r2SCAN+rVV10 gives K2MoO3S (C2/m) a formation energy of -2.01 eV per atom. DFT (r2SCAN) gives Rb2Cd2SnSb (P4mm) a density of 5.11 g/cm³, an energy above competing phases of 43 meV/atom, a cohesive energy of 1.92 eV/atom and a states at Fermi level of 0.20 per eV per atom. an optimally tuned hybrid with spin-orbit coupling predicts that Tl2SrO2 (P-3m1) has a computed band gap of 2.56 eV. DFT (PBEsol) predicts that Y2PdAg (Fm-3m) has a magnetic moment of 0.00 μB per atom. r2SCAN+rVV10 with independent particles and G0W0's gap, where absorption reaches 1 per μm predicts that InCl3 (C2/m) (remark: by direct transitions alone, 0.12 eV above the indirect gap) has a photon energy at which absorption reaches 1 per μm of 6.20 eV. DFT (r2SCAN) gives NaTaB2O6 (Pmn21) a formation energy of -2.71 eV per atom. DFT (r2SCAN) gives SrCaAu2 (Fm-3m) a volume of 25.6 Å³ per atom. r2SCAN+rVV10, averaged at 300 K predicts that CuZnSn3P5 (P1) has a mean hole mass of 0.33 mₑ. the Wannier-Mott model (on r2SCAN's masses and permittivity) predicts that defect stannite ZnGa2Se4 (I-42m) has a radius of the exciton by the Wannier-Mott model of 33.7 Å and a binding energy of the exciton by the Wannier-Mott model of 0.031 eV. HSE06, on the structure from r2SCAN, of the electrons alone, at long wavelengths gives TlAsF4 (P21/m) a refractive index in HSE06 of 1.639 and a birefringence in HSE06 of 0.056. DFT (r2SCAN) predicts that ordered PtCd0.5Zn0.5 (P4/mmm) has a volume of 15.6 Å³ per atom. As measured, it has a volume of 15.22 Å³/atom (diffraction). r2SCAN+rVV10 predicts that Cu2C6N5H4Br (Cc) has a magnetic moment of 0.00 μB per atom.